At the DFT-r2SCAN level, L12 Ni3Pt in Pm-3m shows a mean density of states in a window of roughly ±0.2 eV centred on EF of 1.236 states/eV per atom, a spin polarization near the Fermi level of -76.47 % and a highest spin moment of any atom of 0.805 μ_B.

According to DFT-PBE, Sc2SeTe2 in P-6m2 (-2% biaxial strain in the (0001) plane) has an E_strained − E_unstrained of 10.66 meV/atom and a mean in-plane normal stress in the tension-positive convention of -2.921 GPa.

According to SevenNet-l3i5 (machine-learned potential), LuGa2AlO6 in Cm has a wavenumber of the lowest-lying optical phonon at the Brillouin zone centre (negative if imaginary) of 76.29 1/cm.

According to rev-vdW-DF2, Al2Ge2O5 in #164 has an E_f of -2.0 eV/atom.

At the PBE+U level, Gd2PrCu2 in #148 shows a mean atomic volume of 25 Å3/atom.

According to DFT-HSE06, Mg2SSe in #115 has a theoretical smallest valence-to-conduction band gap at the same k-point of 3.850 eV.

According to DFT-PBE, Ca3Ti2SnO9 in #38 has a theoretical bandgap energy of 2.5 eV.

According to DFT-PBEsol, B2AlN3 in #44 (remark: doubtful) has a directional harmonic mean hole mass ⟨1/mh*⟩⁻¹ of 0.759 m0.

At the PET-OMat-S (machine-learned potential) level, RbZr2PCl6 in P4/mmm (remark: without LO-TO splitting) shows a highest Γ-point phonon frequency of 290 1/cm.

At the SCAN level, CdPtAgGa in #216 shows a theoretical bandgap energy of 0.0 eV.

According to DFT-PBE, Al2Mo in #164 (remark: doubtful: it includes the strain energy of another functional's geometry) has an E_f of -0.1 eV/atom.

According to AM05, face-centered cubic platinum has a bulk modulus of 292 GPa. In experiments on it, the bulk modulus is 274.1 GPa (single crystal, 300 K, inelastic X-ray scattering).

At the DFT-PBEsol level, CoPd2NiGe4 in Pm (+2% biaxial strain in the (001) plane) shows a mean atomic volume of 15 Å3/atom.

At the PBE+U level, Eu3SrF4Br4 in #99 shows an a of 4.247 Å and a cell parameter along the c axis of 15.04 Å.

At the DFT-PBEsol level, MnFe2Ni3 in #47 ((100)-plane biaxial strain: -1.5%) shows a longest Mn bond length in the first coordination shell of 2.471 Å and an εzz (z normal to the (100) plane) of 0.844 %.

At the HSE06@PBE level, Al2O3 in Fdd2 shows a theoretical bandgap energy of 6.2 eV. Experimentally, Al2O3 (phase not stated) has a band gap of 9.0 eV (bulk).

According to GW (G0W0@PBE), layered hexagonal aluminium nitride in #194 ((10-10)-plane biaxial strain: +1.5%) has a theoretical smallest valence-to-conduction band gap at the same k-point of 4.535 eV. In experiments on AlN (F-43m), the smallest direct gap is 5.93 eV (film, spectroscopic ellipsometry).

According to WC, thorium diantimonide (ThSb2) in #129 has a mean density of states in a window of roughly ±0.2 eV centred on EF of 0.390 states/eV per atom.

According to DFT-PBEsol, ZrCo2 in #227 ((001)-plane biaxial strain: +1.5%) has a theoretical bandgap energy of 0.0 eV.

At the PET-MAD-S 1.6 (machine-learned potential) level, RbTlMg2F6 in P4/mmm shows a wavenumber of the lowest-lying optical phonon at the Brillouin zone centre (negative if imaginary) of 65.91 1/cm.

According to DFT-PBEsol, VPtS4 in #164 (cell parameters taken from SnPtS4) has a mean density of states in a window of roughly ±0.2 eV centred on EF of 0.559 states/eV per atom, a spin polarization near the Fermi level of 77.48 % and a highest spin moment of any atom of 1.629 μ_B.

According to DFT-PBE, Si5C2Ge3 in #119 (ε_biax = +3% in the (001) plane, all other strains zero) has a mean density of states in a window of roughly ±0.2 eV centred on EF of 0.090 states/eV per atom, an E_strained − E_unstrained of 19.83 meV/atom and a mean in-plane normal stress in the tension-positive convention of 6.185 GPa.

According to PBE+D3(BJ), Au2Cu in #164 ((0001)-plane biaxial strain: +0.75%) has a mean density of states in a window of roughly ±0.2 eV centred on EF of 0.290 states/eV per atom, a Fermi velocity averaged over the Fermi surface of 11.18 10⁵ m/s, an E_strained − E_unstrained of 1.299 meV/atom and a mean in-plane normal stress in the tension-positive convention of 1.620 GPa.

According to GW (G0W0@PBE), GaAl2Sb3 in P3m1 (+0.8% biaxial strain in the (10-10) plane) has a theoretical smallest valence-to-conduction band gap at the same k-point of 0.977 eV.